Simulation summary

Formula	Space group	System	Functional	Calculated electronic band gap [eV]	lab value
dhcp Al	P63/mmc	(0001) surface, 16.2 Å film	PBE+D3	0.0	bulk Al (Fm-3m): band gap 0 eV (a metal, no gap)
Ta₂NbIr	#225	-	PBEsol	0.0	-
rock-salt CsF(110) surface	-	6.3 Å thick layer	HSE06@PBE	5.9	bulk CsF (Fm-3m): band gap 10.0 eV
ordered PbTe₀.₅S₀.₅	#123	-	PBE	0.2	-
NaLi3Nb4O12	C2	-	PBEsol	4.0	-
Al₄BAs₅	#44	-	PBE0@PBE	2.3	-
NiSi	-	(001) film, about 8 Å thick	rev-vdW-DF2	0.0	-
SnSSe	P3m1	sheet, 2 layers	HSE03	1.3	SnSSe (alloy, P-3m1): band gap 1.59 eV (nanostructure, diffuse reflectance)
HfTi2GeO8	Pm	-	PBE0	5.3	-
HfSSe	#156	two-dimensional crystal, 1L	LDA	0.6	-
In₃Ga₃Sb₂As₄(010) surface	#8	6.4 Å thick layer	PBEsol0	1.2	-
TaWS4	C2/m	sheet, 1 layer	PBE	0.0	-
ordered InTe₀.₅Se₀.₂₅S₀.₂₅	#6	two-dimensional crystal, layer count 2	r2SCAN+SOC	1.2	-
rock-salt ZrN(001) surface	-	4.6 Å thick layer	PBE	0.0	bulk ZrN (NaCl type, Fm-3m): band gap 0 eV (a metal, no gap)
α-GeTe(112̄0) surface	#160	6.2 Å thick layer	PBEsol	0.4	bulk GeTe (R3m): optical gap 0.8 eV (crystalline, approximate absorption edge, probably Burstein-shifted above the true gap)
ordered SnS₀.₅Se₀.₅	#38	two-dimensional crystal, 1L	PBEsol	0.9	-